Calculated properties

r²SCAN+D4 gives As4Se3 (R-3m) a V/N of 22.9 Å³/atom.
DFT (LDA) predicts that rhombohedral Br6Li2SbTl (R-3) has a V/N of 29.8 Å³/atom.
DFT-r2SCAN predicts that cubic PdSn2 (Fm-3m) (ε_[001] = -1.5%, uniaxial) has a V/N of 22.6 Å³/atom. Measurements on unstrained PdSn2 (I41/acd) find a volume of 21.37 Å³/atom (diffraction).
DFT-r2SCAN gives CsK2Au3Bi2 (R-3m) a V/N of 33.2 Å³/atom.
DFT-r2SCAN predicts that Zn2Cd4SeTe5 (P3m1) (-3% biaxial strain in the (0001) plane) has a V/N of 30.7 Å³/atom.
DFT-PBEsol predicts that orthorhombic CaNiSb2V (F222) has a V/N of 21.1 Å³/atom.
DFT-r2SCAN predicts that SnPbCl4 (P-1) has a V/N of 30.0 Å³/atom.
PET-OMat-S (machine-learned potential) gives tetragonal HgP2Sr2 (I4/mmm) a V/N of 31.5 Å³/atom.
PET-OMat-S+D3(BJ) (machine-learned potential) predicts that tetragonal Hg4SSeTe2 (I-42m) (ε_[110] = -2.4%, uniaxial) has a V/N of 31.1 Å³/atom.
r²SCAN50 predicts that orthorhombic Al4GaN3O3 (Pmm2) has a V/N of 11.2 Å³/atom.
PET-OMAD-S (machine-learned potential) gives cubic Si (Ia-3) (under an applied pressure of 6 GPa) a V/N of 16.9 Å³/atom. As measured, Si (Ia-3) at ambient pressure has a volume of 18.26 Å³/atom (diffraction).
PBEsol+D3(BJ) gives RbSrCaO6I (R3) a V/N of 15.6 Å³/atom.